First-principles data

Na$_{2}$O$_{2}$ (P$\bar{6}$2m) by r2SCAN0 -> calculated band gap 5.21 eV
δ-AuSn (P6$_{3}$/mmc) by PBE -> lattice constant a 4.415 Å, c lattice constant 5.662 Å; vs expt.: a = 4.328, c = 5.523 Å (hexagonal)
cubic Laves phase NbCo$_{2}$ by rev-vdW-DF2 -> total magnetic moment per atom 0.00 Bohr magnetons per atom
BaFeF$_{4}$ (Cmc2$_{1}$) by PBE0 -> lattice constant a 4.268 Å, lattice constant b 15.059 Å, c lattice constant 5.797 Å; vs expt.: a = 4.24, b = 14.873, c = 5.834 Å (diffraction, on the paper's own axes)
SrTa$_{2}$O$_{6}$ (Pnma) by HSE06 -> V/N 13.2 Å³/atom; vs expt.: volume = 13.12 Å³/atom (diffraction)
K3Cu3Th2S7 (Cmcm), on the r2SCAN structure by DD-RSH-CAM with spin-orbit coupling -> calculated min. direct gap 3.11 eV; vs expt.: optical gap = 2.49 eV (at an unstated temperature, by optical spectroscopy)
eskolaite (Cr$_{2}$O$_{3}$) by B3LYP -> highest zone-centre mode frequency (LO/TO splitting included) 729 cm⁻¹
Fe$_{2}$MnGa (Fm$\bar{3}$m) by HSEsol -> E$_{f}$ -0.04 eV atom⁻¹
kamiokite (Fe$_{2}$Mo$_{3}$O$_{8}$) by r2SCAN0 -> spin moment at the Fe site 3.49 μ_B, spin moment at the Mo site 0.01 μ_B; vs expt.: ordered moment = 4.6 μB (for Fe, 4.2 K, neutron powder diffraction)
YNiSi$_{3}$ (Cmmm) by r2SCAN+D4 -> longitudinal velocity of sound 7.36 km s⁻¹, shear-wave speed 4.47 km s⁻¹, Debye temperature θ$_{D}$ 581 K; vs expt.: Debye temperature = 466 K (orthorhombic Cmmm, single crystal, calorimetric, thermal relaxation calorimetry)
TlBiTe$_{2}$ (R$\bar{3}$m) by LDA -> E$_{f}$ -0.26 eV atom⁻¹
rock-salt YS (Fm-3m) by r2SCAN+D4 -> E$_{f}$ -2.30 eV atom⁻¹